Computed values

DFT (PBEsol) gives In2GaPAs2 in #71 a lattice constant a of 3.854 angstrom, a lattice parameter b of 5.525 angstrom, a unit-cell parameter c of 11.63 angstrom, a crystallographic density Dx of 6.442 g cm⁻³, an average nearest-neighbour interatomic distance of 2.668 angstrom and a shortest In–neighbor distance in the first coordination shell of 2.690 angstrom.

DFT (r2SCAN) predicts that Mg4HfTiO8 in P2221 (+0.8% biaxial strain in the (001) plane) has a lattice constant a of 6.090 angstrom, a lattice parameter b of 6.122 angstrom, a unit-cell parameter c of 8.426 angstrom, a crystallographic density Dx of 4.774 g cm⁻³, an average nearest-neighbour interatomic distance of 1.980 angstrom and a shortest Hf–neighbor distance in the first coordination shell of 2.026 angstrom.

DFT (PBE) predicts that Co2Cu3 in R-3m has a lattice constant a of 2.511 angstrom, a unit-cell parameter c of 31.72 angstrom, a crystallographic density Dx of 8.877 g cm⁻³ and an average nearest-neighbour interatomic distance of 2.511 angstrom.

DFT (PBEsol) predicts that Cd4SeTe3 in R3m (+1% biaxial strain in the (10-10) plane) has a lattice constant a of 4.500 angstrom, a unit-cell parameter c of 44.69 angstrom, a crystallographic density Dx of 5.735 g cm⁻³, an average nearest-neighbour interatomic distance of 2.750 angstrom, a shortest Cd–neighbor distance in the first coordination shell of 2.650 angstrom and a longest center-to-vertex distance in the Cd coordination polyhedron of 2.829 angstrom.

DFT (PBE) predicts that GeSiO4 in #65 (-1.2% uniaxial strain along [100]) has a lattice constant a of 6.053 angstrom, a lattice parameter b of 6.192 angstrom, a unit-cell parameter c of 2.813 angstrom, a crystallographic density Dx of 5.188 g cm⁻³, an average nearest-neighbour interatomic distance of 1.814 angstrom and a shortest O–neighbor distance in the first coordination shell of 1.796 angstrom.

DFT (PBE) predicts that CuNiRh4S8 in #216 has a lattice constant a of 9.797 angstrom, a crystallographic density Dx of 5.582 g cm⁻³ and an average nearest-neighbour interatomic distance of 2.282 angstrom.

DFT (PBEsol) predicts that CoNiAl2 in #123 (at 3 GPa) has a lattice constant a of 2.808 angstrom, a unit-cell parameter c of 5.742 angstrom, a crystallographic density Dx of 6.294 g cm⁻³, an average nearest-neighbour interatomic distance of 2.444 angstrom, a shortest Ni–neighbor distance in the first coordination shell of 2.462 angstrom and a longest center-to-vertex distance in the Ni coordination polyhedron of 2.462 angstrom.

DFT (PBE) gives TaNbN2 in Imm2 (Imm2 order with 58% unlike pairs) a lattice constant a of 5.783 angstrom, a lattice parameter b of 8.867 angstrom, a unit-cell parameter c of 5.119 angstrom, a crystallographic density Dx of 11.46 g cm⁻³ and an average nearest-neighbour interatomic distance of 2.232 angstrom.

As measured, BaTi2O5 (C2) has a = 16.909, b = 3.937, c = 9.419 Å (single crystal, on the paper's own axes). As measured, unstrained BaTi2O5 (monoclinic, C2) has a density of 5.2 g/cm³ (single crystal). DFT (PBEsol) gives BaTi2O5 in C2 (-3.6% biaxial strain in the (100) plane) a lattice constant a of 17.32 angstrom, a lattice parameter b of 3.769 angstrom, a unit-cell parameter c of 9.083 angstrom, a crystallographic density Dx of 5.403 g cm⁻³, an average nearest-neighbour interatomic distance of 1.945 angstrom and a shortest Ti–neighbor distance in the first coordination shell of 1.725 angstrom.

DFT (r2SCAN) gives CoPdNi2Si8 in #8 (+0.8% biaxial strain in the (010) plane) a lattice constant a of 12.88 angstrom, a lattice parameter b of 3.801 angstrom, a unit-cell parameter c of 6.751 angstrom, a crystallographic density Dx of 5.166 g cm⁻³, an average nearest-neighbour interatomic distance of 2.327 angstrom and a shortest Si–neighbor distance in the first coordination shell of 2.303 angstrom.

DFT (r2SCAN) gives K2ZrMoS6 in P4/mmm (at 6 GPa) a lattice constant a of 4.794 angstrom, a unit-cell parameter c of 9.531 angstrom, a crystallographic density Dx of 3.469 g cm⁻³ and an average nearest-neighbour interatomic distance of 2.559 angstrom.

PBE+D3(BJ) predicts that BiNbSe2Te2 in #187 has a lattice constant a of 3.511 angstrom, a unit-cell parameter c of 14.07 angstrom, a crystallographic density Dx of 7.907 g cm⁻³ and an average nearest-neighbour interatomic distance of 2.894 angstrom.

DFT (PBEsol) gives In2CuSn in C2/m a lattice constant a of 5.729 angstrom, a lattice parameter b of 3.328 angstrom, a unit-cell parameter c of 9.498 angstrom, a crystallographic density Dx of 7.853 g cm⁻³, an average nearest-neighbour interatomic distance of 2.799 angstrom and a ∠(a, c) of the conventional cell of 105.8 °.

DFT (r2SCAN) gives TiNbN2 in #123 (+2.4% biaxial strain in the (110) plane) a lattice constant a of 3.092 angstrom, a unit-cell parameter c of 4.428 angstrom, a crystallographic density Dx of 6.623 g cm⁻³, an average nearest-neighbour interatomic distance of 2.151 angstrom, a shortest Ti–neighbor distance in the first coordination shell of 2.151 angstrom and a longest center-to-vertex distance in the Ti coordination polyhedron of 2.222 angstrom.

DFT (PBEsol) gives FeCoPtNi in #47 (+1.5% uniaxial strain along [010]) a lattice constant a of 3.566 angstrom, a lattice parameter b of 3.671 angstrom, a unit-cell parameter c of 3.679 angstrom, a crystallographic density Dx of 12.71 g cm⁻³, an average nearest-neighbour interatomic distance of 2.559 angstrom and a shortest Ni–neighbor distance in the first coordination shell of 2.559 angstrom.

In the lab, BaCdPF (P4/nmm) shows a = 4.33 Å (powder). DFT (r2SCAN) gives BaCdPF in #129 a lattice constant a of 4.347 angstrom, a unit-cell parameter c of 9.527 angstrom, a crystallographic density Dx of 5.529 g cm⁻³ and an average nearest-neighbour interatomic distance of 2.675 angstrom.

DFT (PBEsol) gives Si5GeN8 in #6 (-3% uniaxial strain along [100]) a lattice constant a of 7.465 angstrom, a lattice parameter b of 2.960 angstrom, a unit-cell parameter c of 7.750 angstrom, a crystallographic density Dx of 3.594 g cm⁻³, an average nearest-neighbour interatomic distance of 1.740 angstrom and a shortest N–neighbor distance in the first coordination shell of 1.722 angstrom.

DFT (PBE) predicts that a sheet of WSSe has a lattice constant a of 3.254 angstrom, a lattice parameter b of 16.88 angstrom, an average nearest-neighbour interatomic distance of 2.460 angstrom and a thickness d from the bottommost to the topmost atom of 3.439 angstrom.

DFT (PBE) predicts that GaB5P6 in #8 (+0.75% biaxial strain in the (001) plane) has a lattice constant a of 17.47 angstrom, a lattice parameter b of 3.314 angstrom, a unit-cell parameter c of 5.488 angstrom, a crystallographic density Dx of 3.237 g cm⁻³, an average nearest-neighbour interatomic distance of 2.006 angstrom and a shortest P–neighbor distance in the first coordination shell of 1.935 angstrom.

DFT (PBE) predicts that Y6Fe4Pd13 in Im-3m has a lattice constant a of 9.503 angstrom.

Measurements on SiC (R3m) find a = 3.073, c = 82.94 Å (33R). Measurements on SiC (4-layer polytype, P63mc) find a density of 3.18 g/cm³ (ceramic, sintered, mixed 4H/6H, powder with 0.38 wt% O). DFT (r2SCAN) gives 33R-SiC in R3m a lattice constant a of 3.078 angstrom, a unit-cell parameter c of 83.07 angstrom, a crystallographic density Dx of 3.225 g cm⁻³, an average nearest-neighbour interatomic distance of 1.884 angstrom, a shortest C–neighbor distance in the first coordination shell of 1.883 angstrom and a longest center-to-vertex distance in the C coordination polyhedron of 1.893 angstrom.

DFT (PBE) predicts that CdHgTe2 in #156 (-1.2% uniaxial strain along [1-100]) has a lattice constant a of 4.656 angstrom, a unit-cell parameter c of 7.703 angstrom, a crystallographic density Dx of 6.467 g cm⁻³, an average nearest-neighbour interatomic distance of 2.865 angstrom, a shortest Te–neighbor distance in the first coordination shell of 2.861 angstrom and a longest center-to-vertex distance in the Te coordination polyhedron of 2.884 angstrom.

DFT (PBEsol) predicts that Ge3Si5 in #156 has a lattice constant a of 3.892 angstrom, a unit-cell parameter c of 12.85 angstrom, a crystallographic density Dx of 3.529 g cm⁻³ and an average nearest-neighbour interatomic distance of 2.377 angstrom.

DFT (PBE) predicts that Mn2PI in #8 has a lattice constant a of 6.685 angstrom, a lattice parameter b of 3.832 angstrom, a unit-cell parameter c of 6.735 angstrom, a crystallographic density Dx of 5.435 g cm⁻³, an average nearest-neighbour interatomic distance of 2.530 angstrom and a ∠(a, c) of the conventional cell of 108.5 °.